## ordered NaCl0.5I0.5 in I-42d, No. 122
mTASK results
CBM effective mass: 0.46 m₀

## ZnCd2Se3 in P3m1, No. 156
hybrid DFT (HSE06) results
computed minimum vertical band gap: 1.579 eV
experiment: ZnCd2Se3 (alloy, P63mc): band gap 1.99 eV (295 K, photoluminescence)